{"formula": "K2Na2OSe", "sg": "P4mm, tetragonal", "case": "biaxial ε∥ = -0.8%, (100) plane", "xc": "mBEEF", "theoretical smallest direct gap [eV]": 2.676}
{"formula": "zincblende ZnSe", "xc": "WC", "theoretical smallest direct gap [eV]": 1.125, "measured": "band gap = 2.7 eV (p-type)"}
{"formula": "In3GaP3As", "sg": "Pm", "case": "at 6 GPa", "xc": "N12-SX", "theoretical smallest direct gap [eV]": 1.864}
{"formula": "BaCaCdS3", "sg": "Cmcm, orthorhombic", "xc": "r²SCAN+D3(BJ)", "theoretical smallest direct gap [eV]": 2.848}
{"formula": "PbCl4", "sg": "C2/c", "case": "at 4.5 GPa", "xc": "evGW@r²SCAN", "theoretical smallest direct gap [eV]": 3.524}
{"formula": "AlIn2AuO6", "sg": "P-1, triclinic", "xc": "HSE", "theoretical smallest direct gap [eV]": 3.591, "shear modulus (Hill average) [GPa]": 77.20, "Young's modulus (Hill average) [GPa]": 202.5, "Poisson's ratio (Hill average)": 0.312, "longitudinal speed of sound in a polycrystal [km/s]": 5.888, "transverse speed of sound in a polycrystal [km/s]": 3.079}
{"formula": "CsRb3S2", "sg": "P-4m2", "xc": "HSE03", "theoretical smallest direct gap [eV]": 2.671}
{"formula": "Mg5ZnTe6", "sg": "P-31m, trigonal", "case": "-2% uniaxial strain parallel to [0001]", "xc": "LDA (VWN)", "remark": "doubtful: the gap is so narrow that the bands may be crossed or inverted", "theoretical smallest direct gap [eV]": 0.358}
{"formula": "C2H3AgClN", "sg": "P21/m", "case": "at 6 GPa", "xc": "r²SCAN", "theoretical smallest direct gap [eV]": 3.118}
{"formula": "Ga4Al3PAs6", "sg": "R3m, rhombohedral", "case": "-3% uniaxial strain parallel to [0001]", "xc": "LDA", "theoretical smallest direct gap [eV]": 0.611}
{"formula": "InN", "sg": "F-43m", "case": "at 7.5 GPa", "xc": "HSE", "theoretical smallest direct gap [eV]": 0.711, "measured": "InN (zincblende, F-43m) at ambient pressure: band gap = 0.61 eV (direct)"}
{"formula": "Ca4N2HI", "sg": "R-3m, rhombohedral", "xc": "HSE", "theoretical smallest direct gap [eV]": 3.285, "hole mass (harmonic mean over directions) [m_e]": 0.562, "shear modulus (Hill average) [GPa]": 37.21, "Young's modulus (Hill average) [GPa]": 90.72, "elastic constant C11 [GPa]": 131.2, "elastic constant C12 [GPa]": 36.27}
{"formula": "Li3NbO4", "sg": "I4/mmm, tetragonal", "case": "4.5 GPa", "xc": "GW (G₀W₀@PBEsol)", "theoretical smallest direct gap [eV]": 2.850}
{"formula": "Sr2Ge", "sg": "Fm-3m", "xc": "MN12-SX", "theoretical smallest direct gap [eV]": 0.860}
{"formula": "CaMg2P2", "sg": "P-3m1, trigonal", "case": "-1.2% uniaxial strain parallel to [0001]", "xc": "HSE", "theoretical smallest direct gap [eV]": 3.204}
{"formula": "cubic Hf3N4", "case": "-3% uniaxial strain parallel to [110]", "xc": "HSE", "theoretical smallest direct gap [eV]": 1.873, "measured": "unstrained Hf3N4 (cubic Th3P4 type, I-43d): band gap = 1.8 eV (nearly direct; spectroscopy combined with theory, soft X-ray spectroscopy)"}
{"formula": "NaRbZnS2", "sg": "P3m1, trigonal", "xc": "HSE", "theoretical smallest direct gap [eV]": 2.072}
{"formula": "LiCaYF6", "sg": "P3, trigonal", "xc": "GGA-PBEsol", "theoretical smallest direct gap [eV]": 8.108}
{"formula": "YLu2F3Br6", "sg": "C2/m", "case": "+0.5% uniaxial strain along [001]", "xc": "r²SCAN+SOC", "theoretical smallest direct gap [eV]": 4.304}
{"formula": "HfO2", "sg": "Pmn21, orthorhombic", "case": "[100]–[010] shear strain: +3.38%", "xc": "GW (G₀W₀@LDA)", "theoretical smallest direct gap [eV]": 5.925, "measured": "unstrained HfO2 (monoclinic, P21/c): smallest direct gap = 5.61 eV (powder, 300 K, diffuse reflectance)"}
{"formula": "Hf3TiO8", "sg": "C2/m", "case": "-0.8% biaxial strain in the (001) plane", "xc": "LDA", "theoretical smallest direct gap [eV]": 2.504}
{"formula": "Mg4ZnO5", "sg": "Immm, orthorhombic", "case": "8 GPa", "xc": "HSE", "theoretical smallest direct gap [eV]": 5.843}
{"formula": "LiCuAl2Te4", "sg": "I-4, tetragonal", "xc": "evGW@r²SCAN", "theoretical smallest direct gap [eV]": 2.817}
{"formula": "Fr2MgH4", "sg": "I4/mmm", "xc": "DD-r²SCANH", "theoretical smallest direct gap [eV]": 5.132}